Computed values

With MACE-MPA-0 (machine-learned potential), we obtain for hexagonal close-packed Lu a lowest ω$_{opt}$(Γ) (< 0 if imaginary) of 52.54 1/cm.

With GGA-PBEsol, we obtain for Ge a bulk modulus of 67 GPa. When it is measured, the bulk modulus is 74.9 GPa (diamond structure, 295 K).

Calculations on wurtzite CdTe in P63mc with HSE06@PBE yield a calculated band gap of 1.49 eV. Experimentally, CdTe (P63mc) has a band gap of 1.47 eV (film, UV-Vis absorption).

Calculations on Na2HgO2 in I4/mmm (-4.5% biaxial strain in the (001) plane, other dimensions held) with PBE+D3(BJ) yield a strain energy per atom of 24.23 meV atom⁻¹ and a mean biaxial stress (tension positive) of -6.087 GPa.

Calculations on YScGaN$_3$ in P3m1, no. 156 (in the YScInN$_3$ lattice) with GGA-PBEsol yield a hole eff. mass (directional harmonic avg.) of 0.594 m0.

Calculations on LaPd2Ga2 in I4/mmm with GGA-PBEsol yield a lowest ω$_{opt}$(Γ) (< 0 if imaginary) of 71.75 1/cm.

Calculations on CsCl-type CsBr in Pm-3m (at 8 GPa) with GGA-PBE yield a conduction-band effective mass of 0.45 m0.

Calculations on ordered Si$_{0.5}$Ge$_{0.5}$ in P$\bar{6}$m2, no. 187 (ε$_{biax}$ = -2.4% in the (10$\bar{1}$0) plane) with WC yield a strain energy per atom of 15.07 meV atom⁻¹ and a mean biaxial stress (tension positive) of -4.763 GPa.